Computed values

1. monoclinic SnGeSiSe₆ (P2): PBE+D3 theoretical VBM–CBM gap 0.37 eV
2. SnO (Pmn21): HSE06 theoretical VBM–CBM gap 2.15 eV; vs measured: SnO (P4/nmm): band gap = 0.7 eV (indirect, optical absorption)
3. NiCu4 (C2/m), +1% biaxial strain in the (100) plane: LDA theoretical VBM–CBM gap 0.00 eV; vs measured: unstrained Cu0.8Ni0.2 (alloy): band gap = 0 eV (metallic, no gap)
4. zinc selenide: GW (G₀W₀@LDA) theoretical VBM–CBM gap 2.01 eV; vs measured: band gap = 2.7 eV (bulk)
5. hexagonal magnesium telluride (P6₃mc): WC theoretical VBM–CBM gap 2.43 eV; vs measured: MgTe (zincblende, F-43m): band gap = 3.4 eV (direct, low temperature)
6. HfO2 (P42/nmc): HSE06@PBE theoretical VBM–CBM gap 6.54 eV; vs measured: HfO2 (monoclinic, P21/c): band gap = 5.7 eV
7. wurtzite InP (P63mc), +2.4% uniaxial strain along [0001]: PBEsol theoretical VBM–CBM gap 0.44 eV; vs measured: InP (P63mc): band gap = 1.42 eV (nanostructure, 300 K, photoluminescence)
8. rock-salt silver chloride (Fm-3m), -1.5% biaxial strain in the (110) plane: GW (G₀W₀@PBE) theoretical VBM–CBM gap 2.05 eV; vs measured: unstrained AgCl (Fm-3m): band gap = 3.2 eV (298 K)
9. orthorhombic TaSbO₅ (Cmcm): rSCAN theoretical VBM–CBM gap 1.84 eV
10. monoclinic ordered Ge₀.₅Si₀.₅O₂ (Pc), +1.5% uniaxial strain along [010]: PBE theoretical VBM–CBM gap 4.17 eV
11. trigonal Al₃AsSb₂ (P3m1), on the lattice of Ga3AsSb2: LDA theoretical VBM–CBM gap 0.59 eV
12. monoclinic MnFeB₈ (P2/m), -2% uniaxial strain along [001]: PBE theoretical VBM–CBM gap 0.00 eV
13. tetragonal aluminum tantalate (P-4m2): HSE06 theoretical VBM–CBM gap 4.63 eV
14. hexagonal ZnIn₂SnO₆ (P-6m2): PBE theoretical VBM–CBM gap 0.00 eV
15. monoclinic LaYNb₂O₈ (C2), -0.5% uniaxial strain along [010]: PBE theoretical VBM–CBM gap 3.79 eV
16. cubic double perovskite Sr₂ZnMoO₆, +1.5% biaxial strain in the (110) plane: PBE0@PBE theoretical VBM–CBM gap 4.70 eV; vs measured: unstrained Sr2ZnMoO6 (I4/m): band gap = 2.7 eV (powder, diffuse reflectance)
17. wurtzite aluminum arsenide: HSE06@PBE theoretical VBM–CBM gap 2.40 eV; vs measured: AlAs (F-43m): band gap = 2.15 eV (300 K)
18. trigonal Ba₂NF (P-3m1), +1.5% biaxial strain in the (0001) plane: HSE06@PBE theoretical VBM–CBM gap 2.48 eV
19. rhombohedral AuInAsCl (R3m): HSE06 theoretical VBM–CBM gap 0.92 eV
20. trigonal In₂AlSb₃ (P3m1), +1% uniaxial strain along [11-20]: LAK theoretical VBM–CBM gap 0.34 eV
21. K2PdC2 (P-3m1), +1.2% uniaxial strain along [0001]: HSE06 theoretical VBM–CBM gap 2.33 eV; vs measured: K2PdC2 (P-3m1): optical gap = 2.55 eV (at the absorption edge's inflection point, at an unstated temperature, by diffuse reflectance, on a powder)
22. rhombohedral ordered InP₀.₆As₀.₄ (R3m), +2.4% biaxial strain in the (0001) plane, other dimensions held: PBE (remark: doubtful: the gap is so narrow that the bands may be crossed or inverted) theoretical VBM–CBM gap 0.08 eV; vs measured: InP0.6As0.4 (alloy, F-43m): band gap = 0.93 eV (film, 4 K, photoluminescence)
23. hexagonal ordered Sn₀.₂₅Si₀.₂₅Ge₀.₅ (P6₃mc), -0.8% biaxial strain in the (0001) plane: LDA theoretical VBM–CBM gap 0.00 eV
24. rhombohedral FeNiHf₂O₆ (R3), +3% biaxial strain in the (0001) plane: PBEsol theoretical VBM–CBM gap 0.00 eV